DFT results

* MoTa$_5$C$_6$ (space group P$\bar{3}$m1): PBE D$_{calc}$ 13.40 g/cm^3, average nearest-neighbour interatomic distance 2.226 angstrom, lattice parameter a 3.156 angstrom, lattice parameter c 15.41 angstrom, average distance from the Mo site to its 6 nearest neighbors 2.214 angstrom
* Sr2MgMoO6 (space group I4/m): r2SCAN+D3(BJ) average volume per atom 12.2 A^3/atom [lab value: Sr2MgMoO6 (P-1): volume 12.27 Å³/atom (diffraction)]
* cubic STO: PBEsol (remark: without LO-TO splitting) highest-frequency Γ mode without LO–TO splitting 535 1/cm [lab value: highest zone-centre phonon 546 cm⁻¹ (cubic perovskite, earlier experimental reports)]
* MoWNb (space group P3m1): SCAN (remark: doubtful: the average over energy may be far from the value at the Fermi level itself, and can even change the other way) DOS within ~0.2 eV of E$_F$ 0.465 states/eV per atom
* ordered PbZr$_{0.5}$Ti$_{0.5}$O$_3$ (space group Pmm2): PBEsol lattice parameter a 4.012 angstrom, lattice parameter b 7.941 angstrom, lattice parameter c 4.264 angstrom, D$_{calc}$ 7.940 g/cm^3, average nearest-neighbour interatomic distance 2.036 angstrom
* PbSe, sheet, +2.4% biaxial strain in its plane: PBE CBM depth below vacuum 3.37 eV
* GeSi$_2$N$_4$ (space group Pm): PBE average volume per atom 11.4 A^3/atom
* double perovskite MoZnSr$_2$O$_6$ (space group I4/m): PBEsol (remark: without LO-TO splitting) highest-frequency Γ mode without LO–TO splitting 797 1/cm
* LaAg$_4$Ba (space group F$\bar{4}$3m): PET-MAD-S 1.6 (machine-learned potential) lowest Γ-point phonon frequency excluding acoustic modes (imaginary reported as negative) 71.00 1/cm
* thortveitite-type indium disilicate: PBEsol D$_{calc}$ 4.981 g/cm^3, average nearest-neighbour interatomic distance 1.724 angstrom, lattice parameter a 6.634 angstrom, lattice parameter b 8.659 angstrom, lattice parameter c 4.731 angstrom, angle β between the conventional lattice vectors a and c 102.6 degrees [lab value: density 5112 kg/m³, a = 6.626, b = 8.604, c = 4.707 Å (single crystal, 300 K, single-crystal X-ray diffraction, on the paper's own axes)]
* beta-yttrium pyrosilicate (space group C2/m), uniaxially strained by +1% along [001]: r²SCAN (remark: doubtful) direction-averaged hole mass m$_h$ (harmonic mean) 2.614 m0
* CdScSi (space group P$\bar{6}$m2): PET-OMat-S (machine-learned potential) G$_{VRH}$ 23.92 GPa, Hill Young's modulus E$_H$ 64.59 GPa, elastic constant C$_{11}$ 98.85 GPa, elastic constant C$_{12}$ 76.59 GPa, elastic constant C$_{13}$ 53.35 GPa, elastic constant C$_{33}$ 90.19 GPa
* GeAs$_2$S$_2$Te$_2$ (space group R3m): rVV10 calculated minimum direct band gap 0.432 eV
* cubic Laves phase Zn$_2$Mg: r2SCAN+SOC total DOS at the Fermi energy 0.213 states/eV per atom
* GaAl$_2$P$_2$As (space group P3m1), (10$\bar{1}$0) plane strained biaxially by -3%: LDA m$_e$* 0.34 m0
* Mo$_2$TiTa (space group P2/m): PBE D$_{calc}$ 10.61 g/cm^3, average nearest-neighbour interatomic distance 2.725 angstrom, lattice parameter a 2.832 angstrom, lattice parameter b 4.411 angstrom, lattice parameter c 5.338 angstrom, angle β between the conventional lattice vectors a and c 98.97 degrees
* PdPtFeCr (space group Pmm2), shear strain of +1.12% between the [001] and [010] directions: PBEsol average nearest-neighbour interatomic distance 2.643 angstrom, minimum first-shell coordination distance d$_{min}$ of Fe 2.643 angstrom, first-shell Fe bond distance (max.) 2.698 angstrom
* WCTe (space group Cmc2$_1$): LDA DOS within ~0.2 eV of E$_F$ 0.490 states/eV per atom
* Ru2CoNi (space group P4/mmm): PBE net spin moment 0.54 μB/atom
* Ge2SiN4 (space group Pm), -2% uniaxial strain along [010]: LDA lattice parameter a 7.887 angstrom, lattice parameter b 2.947 angstrom, lattice parameter c 7.898 angstrom, D$_{calc}$ 4.784 g/cm^3, average nearest-neighbour interatomic distance 1.768 angstrom, minimum first-shell coordination distance d$_{min}$ of N 1.733 angstrom
* ordered Ga$_{0.5}$Al$_{0.5}$P (space group P3m1): PBE lattice parameter a 3.884 angstrom, lattice parameter c 6.389 angstrom, D$_{calc}$ 3.155 g/cm^3, average nearest-neighbour interatomic distance 2.382 angstrom
* NiCo$_4$Hf$_5$ (space group P4/mmm): PET-OMat-S (machine-learned potential) average volume per atom 15.8 A^3/atom
* InMg$_2$Mn (space group Fm$\bar{3}$m): r²SCAN net spin moment 1.07 μB/atom
* SrSO3 (space group P21/m): PBEsol D$_{calc}$ 3.999 g/cm^3, average nearest-neighbour interatomic distance 1.752 angstrom, lattice parameter a 4.402 angstrom, lattice parameter b 5.253 angstrom, lattice parameter c 6.265 angstrom, angle β between the conventional lattice vectors a and c 106.0 degrees [lab value: SrSO3 (orthorhombic): density 3.9 g/cm³]
* willemite-II silicon nitride: rSCAN (remark: doubtful: it includes the strain energy of another functional's geometry) energy per atom referenced to the Fd$\bar{3}$m structure -59.70 meV atom⁻¹
* Ni$_2$PtIrSi$_4$ (space group Pm), (100) plane strained biaxially by -1.2%: MACE-MPA-0 (machine-learned potential) elastic strain energy 3.468 meV atom⁻¹, mean in-plane normal stress in the tension-positive convention -3.463 GPa
* Ti$_2$ScKO$_6$ (space group Amm2): LAK m$_e$* 4.05 m0
* ordered In$_{0.4}$Ga$_{0.4}$Al$_{0.2}$As (space group Cm): PBE+D3(BJ) calculated minimum direct band gap 0.248 eV
* WSnTe$_4$ (space group P$\bar{6}$m2), (0001) plane strained biaxially by +3%: r2SCAN+rVV10 calculated E$_g$ 0.00 eV
* wurtzite copper iodide, uniaxially strained by +1% along [0001]: AM05 (remark: doubtful) σ (uniaxial, tension positive) 0.576 GPa
* RhRu (space group C2): LAK calculated E$_g$ 0.00 eV
* FeNbB (space group P$\bar{6}$2m): LDA average volume per atom 10.5 A^3/atom [lab value: volume 11.22 Å³/atom (diffraction)]